FePdSc$_{2}$ (P4/mmm) by rMS-RPBEl => D(E) averaged from about 0.2 eV below to about 0.2 eV above E$_{F}$ 0.250 states/eV per atom, Fermi-surface average of v$_{F}$ 5.839 10⁵ m/s
InO$_{4}$Sb (P2$_{1}$/c) by PBEsol (remark: doubtful) => one-third of the trace of the high-frequency dielectric tensor 4.795, mean long-wavelength refractive index 2.190
Cu$_{2}$Ge$_{2}$Sr (I4/mmm) by HSE06 => volume per atom 18.7 Å³ per atom
Al$_{2}$Ga$_{2}$P$_{3}$Sb (R3m), on the lattice of Ga2Al2P3As by SCAN => calculated direct band gap 0.258 eV
K2CdSiSe4 (I-4) by PET-OMat-S+D3(BJ) (machine-learned potential) (remark: without LO-TO splitting) => highest phonon wavenumber at q = 0 (without LO–TO splitting) 405 cm-1
La$_{2}$O$_{6}$SrZr (R$\bar{3}$) by HSE06 => calculated direct band gap 5.766 eV
MnRu$_{2}$Sb (Fm$\bar{3}$m) by optB86b-vdW+SOC => D(E) averaged from about 0.2 eV below to about 0.2 eV above E$_{F}$ 0.663 states/eV per atom, largest atomic spin magnetic moment 3.438 Bohr magnetons, maximum on-site orbital magnetic moment (absolute value) 0.036 Bohr magnetons [experiment: ordered moment = 4.4 μB (for Mn, neutron diffraction)]
Al$_{2}$CY$_{6}$ (Fm$\bar{3}$m) by PBEsol => incompressibility 63 GPa
TiNbSb (I4/mmm) by PET-MAD-S 1.6 (machine-learned potential) => heat of formation -0.45 eV/atom
La$_{2}$PPt$_{2}$Sb (P3m1) by PET-OMat-S (machine-learned potential) (remark: without LO-TO splitting) => highest phonon wavenumber at q = 0 (without LO–TO splitting) 203 cm-1
GeNi$_{2}$ (P6$_{3}$/mmc), +2% biaxial strain in the (0001) plane by HSE06 (remark: without LO-TO splitting) => highest phonon wavenumber at q = 0 (without LO–TO splitting) 275 cm-1
YGa (Cmcm) by PET-OMat-S (machine-learned potential) => volume per atom 24.1 Å³ per atom [experiment: volume = 23.79 Å³/atom (diffraction)]